Calculated properties

- CsKPt2Te4 [Cm]: DFT (PBE) density 6.15 g/cm³, energy above competing phases 69 meV/atom, cohesive energy 3.40 eV/atom
- K2V2As2O [I4/mmm]: r2SCAN meta-GGA formation energy -1.1 eV/atom
- RbMnFeS3 [C2221], compare: mixture: RPBE against the same mixture energy in RPBE above the mixture of its competing phases -26 meV per atom
- K3Ta(O2)4 [I-42m]: r2SCAN meta-GGA density 3.93 g/cm³, energy above competing phases 122 meV/atom, cohesive energy 4.34 eV/atom
- IrCuH8 [I-4]: r2SCAN+D4 volume 7 Å³/atom
- Cu2AlPSe4 [I-4]: HSE06 hybrid DFT calculated least direct gap 1.15 eV
- Hf2Ta2Si2O13 [C2]: DFT (PBE) density 5.89 g/cm³, energy above competing phases 86 meV/atom, cohesive energy 7.09 eV/atom
- Cs2Ca3Ge8 [C2/m]: r2SCAN meta-GGA volume 30 Å³/atom
- Fe9Co7 [Pm-3m]: r2SCAN meta-GGA net magnetic moment 2.4 μB/atom
- aluminum orthotantalate [P2/c]: r2SCAN meta-GGA shear modulus 112 GPa, Young's modulus 289 GPa
- tricobalt phosphide [Pnma]: r2SCAN meta-GGA density 7.99 g/cm³, energy above competing phases 166 meV/atom, cohesive energy 4.57 eV/atom, states at Fermi level 0.76 per eV per atom
- Li5Sn [Cmcm]: r2SCAN meta-GGA density 2.40 g/cm³, energy above competing phases 21 meV/atom, cohesive energy 2.18 eV/atom, states at Fermi level 0.10 per eV per atom
- Ca4Au5Cd3 [Pm]: r2SCAN meta-GGA net magnetic moment 0.0 μB/atom
- K2CoO3 [Cmce]: HSE06 hybrid DFT formation energy -1.3 eV/atom
- FeRhSb [F-43m]: DFT (PBE) volume 19 Å³/atom
- BaTi2SnO6 [I4mm]: r2SCAN meta-GGA bulk modulus 64 GPa
- Cr2CH2 [P-3m1]: r2SCAN+rVV10 net magnetic moment 0.0 μB/atom
- Gd4Ag15In5 [R3m]: r2SCAN meta-GGA net magnetic moment 1.2 μB/atom
- NaMnO(PO4) [C2/c]: r2SCAN meta-GGA volume 10 Å³/atom
- rhombohedral copper scandium oxide: DD-r2SCANH with spin-orbit coupling calculated band gap 3.9 eV; vs observed: optical gap = 3.88 eV (3-layer polytype, powder, UV-vis absorption spectra)
- LiAlAsCl7 [P63mc]: r2SCAN meta-GGA formation energy -1.4 eV/atom
- BaMn2Sn2 [I4/mmm]: r2SCAN meta-GGA formation energy -0.4 eV/atom
- KNiF4 [Cmcm]: r2SCAN+U largest atomic moment 0.95 μB, magnetisation 0.00 T, lead of parallel spins over the best other order -43 meV per magnetic atom
- MnCoB [Fmmm]: r2SCAN meta-GGA net magnetic moment 0.6 μB/atom
- CrF2 [Pbam]: r2SCANh calculated band gap 3.7 eV
- PbGeTeS [R3m]: DFT (PBE) net magnetic moment 0.0 μB/atom
- NaMn2SbO6 [C2/m]: HSE06 hybrid DFT calculated band gap 2.4 eV
- ordered In0.2Al0.8P [R3m], gap: HSE06, wavelength: 589, thickness: 500: r2SCAN with independent particles and HSE06's gap electronic permittivity by independent particles 7.57
- 2H-stannic sulfide: HSE06 hybrid DFT calculated least direct gap 2.74 eV; vs observed: smallest direct gap = 2.88 eV (CdI2 type, single crystal, forbidden direct transitions, optical absorption)
- RbFeF4 [I41/a]: r2SCAN meta-GGA magnetisation μ0M in r2SCAN 0.00 T
- Ca2CrOsO6 [P21/m]: r2SCAN meta-GGA net magnetic moment 0.0 μB/atom
- cobalt fluoride hydroxide [Pmn21]: r2SCAN meta-GGA density 4.40 g/cm³, energy above competing phases 1 meV/atom, cohesive energy 4.23 eV/atom